Computed values

GGA-PBEsol gives a film with its surfaces parallel to the (001) planes of Br1 Sb1 Sr2 (about 10 Å thick ({100} on the underlying cubic axes), with As for the outermost Sb) a calculated lowest direct band-gap energy E<sub>dir</sub> of 0.999 eV.
GGA-PBEsol gives the (110) face of B1 Mg3 N3 (P4/mmm, tetragonal) (6.5 Å film) a calculated lowest direct band-gap energy E<sub>dir</sub> of 1.069 eV.
Experiment gives Ga2 Te5 (I4/m) a smallest direct gap of 1.36 eV (film, optical absorption corrected for scattering). GLLB-SC gives a 2D slab of Ga2 Te5 (Cmc2<sub>1</sub>, orthorhombic) (2 layers) a calculated lowest direct band-gap energy E<sub>dir</sub> of 1.462 eV.
HSE06+D3(BJ) gives B1 Be2 H3 O5 (P1, triclinic) a calculated lowest direct band-gap energy E<sub>dir</sub> of 7.705 eV.
HSE06 hybrid DFT predicts that the (11-20) surface of SnGe4S4Te (R3m) (3.9 Å film) has a calculated lowest direct band-gap energy E<sub>dir</sub> of 1.689 eV.
HISS+SOC gives the (010) face of Ag1 Al1 Cd1 Te3 (Cm, monoclinic) (4.4 Å film) a calculated lowest direct band-gap energy E<sub>dir</sub> of 2.998 eV.
HSE06 hybrid DFT predicts that the (001) surface of ScSeS (C2/m) (10.1 Å film) has a calculated lowest direct band-gap energy E<sub>dir</sub> of 2.067 eV.
HSE06 hybrid DFT predicts that the (11-20) face of Cd3 Mg2 S5 (R-3m, rhombohedral) (5.6 Å film) has a calculated lowest direct band-gap energy E<sub>dir</sub> of 0.453 eV.